crystal  symmetry  system  method  result  lab value
Cs4LiAgBi2  C2/m  1 + 1 superlattice  PBE  density 4.775 g/cm³; mean distance to the nearest neighbour 3.404 Å; lattice constant a 8.946 Å; lattice constant b 11.94 Å; lattice constant c 6.933 Å; β of the conventional cell 90.10 °  -
vacancy-ordered double perovskite Cs₂SnCl₆  -  -  PBEsol  density 3.584 g/cm³; mean distance to the nearest neighbour 2.720 Å; lattice constant a 10.34 Å; mean distance from Cs to its 12 nearest neighbours 3.660 Å  a = 10.35 Å (K2PtCl6 type)
fcc Ni  -  -  PBE  density 8.971 g/cm³; mean distance to the nearest neighbour 2.486 Å; lattice constant a 3.516 Å; mean distance from Ni to its 12 nearest neighbours 2.486 Å  density 8.9 g/cm³ (cubic, 293 K), a = 3.524 Å (fcc)
ZnCdSe2  P3m1  -  PBE  density 5.230 g/cm³; mean distance to the nearest neighbour 2.538 Å; lattice constant a 4.207 Å; lattice constant c 6.954 Å; mean distance from Zn to its 4 nearest neighbours 2.529 Å  -
InGaAl4P2As4  Pmm2  2 + 2 superlattice  PBE  density 3.850 g/cm³; mean distance to the nearest neighbour 2.433 Å; lattice constant a 4.061 Å; lattice constant b 12.14 Å; lattice constant c 11.45 Å; mean distance from Ga to its 4 nearest neighbours 2.475 Å  -
CsCl-type CsBr  -  -  PBEsol  density 4.612 g/cm³; mean distance to the nearest neighbour 3.678 Å; lattice constant a 4.247 Å; mean distance from Br to its 8 nearest neighbours 3.678 Å  density 4.44 g/cm³ (cubic), a = 4.296 Å (CsCl type)
Ta2ZrNbSi3Ge  Pm  2 + 2 superlattice  PBEsol  density 8.909 g/cm³; mean distance to the nearest neighbour 2.600 Å; lattice constant a 7.747 Å; lattice constant b 3.529 Å; lattice constant c 9.585 Å; β of the conventional cell 90.16 °  -
MgZnCd₂Se₄  Pm, no. 6  superlattice period 1 + 1  PBE  density 4.758 g/cm³; mean distance to the nearest neighbour 2.567 Å; lattice constant a 6.980 Å; lattice constant b 4.261 Å; lattice constant c 7.396 Å; β of the conventional cell 90.03 °  -
anatase HfO₂  -  -  PBE  density 8.203 g/cm³; mean distance to the nearest neighbour 2.068 Å; lattice constant a 4.007 Å; lattice constant c 10.61 Å; mean distance from Hf to its 6 nearest neighbours 2.092 Å  HfO2 (phase not stated): density 10.108 g/cm³ (X-ray diffraction)
full-Heusler VCo₂Sn  -  -  PBEsol  density 9.133 g/cm³; mean distance to the nearest neighbour 2.570 Å; lattice constant a 5.935 Å; mean distance from V to its 8 nearest neighbours 2.570 Å  a = 5.994 Å (diffraction)
HfZrO4  I-4m2  1 + 1 superlattice  PBE  density 6.428 g/cm³; mean distance to the nearest neighbour 2.075 Å; lattice constant a 4.018 Å; lattice constant c 10.68 Å; mean distance from Zr to its 6 nearest neighbours 2.110 Å; mean distance from Hf to its 6 nearest neighbours 2.091 Å  -
Ta2NbC3  P-62m  -  PBEsol  density 12.00 g/cm³; mean distance to the nearest neighbour 2.254 Å; lattice constant a 5.237 Å; lattice constant c 2.859 Å; mean distance from C to its 6 nearest neighbours 2.256 Å  -
CoNi₃Al₈  C2/m, no. 12  -  LDA  density 4.309 g/cm³; mean distance to the nearest neighbour 2.403 Å; lattice constant a 13.09 Å; lattice constant b 3.946 Å; lattice constant c 6.832 Å; β of the conventional cell 100.0 °  -
alpha-Zr  P63/mmc  -  PBE  density 6.470 g/cm³; mean distance to the nearest neighbour 3.188 Å; lattice constant a 3.234 Å; lattice constant c 5.169 Å; mean distance from Zr to its 12 nearest neighbours 3.211 Å  density 6.53 g/cm³ (hcp, 293 K), a = 3.22, c = 5.12 Å (hcp, 298 K)
Mn₂FeCoPt₂Ni₂  P4mm, no. 99  superlattice period 2 + 2  PBEsol  density 12.20 g/cm³; mean distance to the nearest neighbour 2.517 Å; lattice constant a 2.666 Å; lattice constant c 28.04 Å; mean distance from Fe to its 12 nearest neighbours 2.596 Å; mean distance from Co to its 12 nearest neighbours 2.576 Å  -
Sc₂In₂AlGaN₆  Cm, no. 8  superlattice period 2 + 2  PBE  density 5.023 g/cm³; mean distance to the nearest neighbour 2.006 Å; lattice constant a 5.944 Å; lattice constant b 10.34 Å; lattice constant c 10.76 Å; β of the conventional cell 90.17 °  -